At the HSE06 level, the (110) facet of monoclinic K$_{2}$PuCl$_{6}$ [C2/m, #12] (thickness t = 5.9 Å) shows an ionization energy of 8.3 eV. At the PBEsol level, the (11$\bar{2}$0) facet of hexagonal Sc$_{4}$C$_{2}$SSe [P$\bar{6}$m2, #187] (thickness t = 8.6 Å) shows an ionization energy of 4.1 eV. According to PBEsol, the (100) facet of tetragonal Cs$_{2}$SnCl$_{4}$Br$_{2}$ [I4/mmm, #139] (thickness t = 11.3 Å) has an ionization energy of 6.9 eV. According to PBEsol, the (100) surface of BaZrWN4 [P21/m] (10.9 Å film) has an ionization energy of 4.7 eV. According to PBEsol, the (10$\bar{1}$0) facet of hexagonal MgZnSSe [P6$_{3}$mc, #186] (thickness t = 6.9 Å) has an ionization energy of 6.0 eV. At the HSE06 level, the (010) facet of monoclinic GaAl$_{4}$P$_{2}$Sb$_{3}$ [Cm, #8] (thickness t = 8.3 Å) shows an ionization energy of 5.5 eV. According to HLE16, the (100) facet of triclinic CuNb$_{2}$O$_{6}$ [P$\bar{1}$, #2] (thickness t = 3.6 Å) (remark: not the ground state) has an ionization energy of 8.2 eV. At the r²SCAN+D3(BJ)-ATM level, the (11$\bar{2}$0) facet of rhombohedral Ba$_{4}$SiGe [R$\bar{3}$m, #166] (thickness t = 5.5 Å) shows an ionization energy of 2.2 eV. According to r²SCAN+rVV10, the (110) facet of TiO$_{2}$-II (thickness t = 3.5 Å) has an ionization energy of 8.0 eV. In experiments on TiO2 (P42/mnm), the ionisation energy is 8 eV ((110) face). At the rVV10 level, a freestanding sheet of orthorhombic BiSF [Pnma, #62] (3 layers thick) shows an ionization energy of 6.1 eV. According to TASK, the (100) facet of orthorhombic Al$_{5}$P$_{2}$AsSb$_{2}$ [Imm2, #44] (thickness t = 6.1 Å) has an ionization energy of 5.4 eV. At the HSE12s level, the (11$\bar{2}$0) facet of rhombohedral Ga$_{2}$Al$_{3}$As$_{2}$Sb$_{3}$ [R3m, #160] (thickness t = 4.2 Å) shows an ionization energy of 5.6 eV.